Calculated properties

crystal	symmetry	lab value	functional	remark	result
CaC2-type LuC2	-	formation enthalpy -117 kJ/mol (298 K)	revPBE+D3	-	heat of formation -0.19 eV atom⁻¹
tetragonal CdP2	-	-	revPBE+D3	-	heat of formation -0.04 eV atom⁻¹
bertrandite (Be4Si2O7(OH)2)	-	bulk modulus 70 GPa (bertrandite, single crystal, isothermal, static compression)	revTPSS, Reuss's bound, as under hydrostatic pressure	-	incompressibility 63 GPa
tetragonal SeO2	No. 135	a = 8.35 Å (tetragonal)	SCAN	-	unit-cell parameter a 8.388 Å; lattice constant c 5.083 Å
Y2C electride	-	-	r2SCAN+D4	-	magnetic moment per atom 0.10 μ_B/atom
orthorhombic CsSmGeSe4	No. 19	volume 31.04 Å³/atom (298 K, diffraction)	RPBE	-	atomic volume 35.6 Å^3/atom
smithsonite (ZnCO3)	No. 167	formation enthalpy -194.2 kcal/mol (298 K)	r2SCAN+D3	-	heat of formation -1.59 eV atom⁻¹
inverse spinel MgIn2S4	No. 74	-	r2SCAN+D4	-	incompressibility 76 GPa
stannite Cu2CdSnSe4	-	a = 5.829, c = 11.404 Å (stannite, ceramic, 300 K, powder XRD)	B3LYP	-	unit-cell parameter a 5.979 Å; lattice constant c 11.728 Å
monoclinic Na3AlF6	-	-	r2SCANh	-	high-frequency dielectric constant ε∞ 1.81
hexagonal IrSi3	No. 186	-	HSE06, corrected for spin-orbit coupling	-	heat of formation 0.08 eV atom⁻¹
rhombohedral Bi2MnTe4	No. 166	-	r2SCAN+D3	D3 may have made this false	heat of formation -0.36 eV atom⁻¹